First-principles data

Task: estimate the r²SCAN result for ordered Na0.5Li0.5Pd3 (C2/m) (-1% (001) biaxial strain).
Answer: atomic volume 14.9 Å3/atom

Q: What does PBE0@PBE give for SnSi2O6 (C2)?
A: The theoretical band-gap energy is 5.83 eV.

Task: estimate the GGA-PBEsol result for NbWCo4 intermetallic (F-43m) (-1.5% [001] uniaxial strain).
Answer: atomic volume 11.8 Å3/atom

Q: What does PET-MAD-S 1.6 (machine-learned potential) give for B12GeC2 (Cm) (-1.2% uniaxial strain along [001])?
A: The atomic volume is 8.0 Å3/atom.

Q: What does GGA-PBEsol give for alpha-O4Sr2V (I4/mmm)?
A: The crystal density is 5.394 g/cm³, the average nearest-neighbor distance ⟨dNN⟩ is 2.078 Å, the unit-cell parameter a is 3.772 Å, the unit-cell edge length c is 12.56 Å and the V-site bond length averaged over the 6 nearest neighbours is 1.918 Å.
Experiment gives O4Sr2V (I4/mmm) a = 3.834, c = 12.587 Å (diffraction).

Q: What does r²SCAN+D3(BJ) give for Al2NP (P-6m2)?
A: The atomic volume is 16.3 Å3/atom.

Task: estimate the PBE+U result for Ag5MnF8 (silver manganese fluoride) (P-1).
Answer: unit-cell parameter a 6.131 Å, cell parameter along the b axis 6.333 Å and unit-cell edge length c 7.003 Å

Task: estimate the PBEsol+U result for tetragonal PbTiO3 (P4mm) (+1.5% biaxial strain in the (100) plane).
Answer: energy relative to the unstrained structure 3.441 meV per atom and direction-averaged in-plane stress σip (positive for tension) 3.034 GPa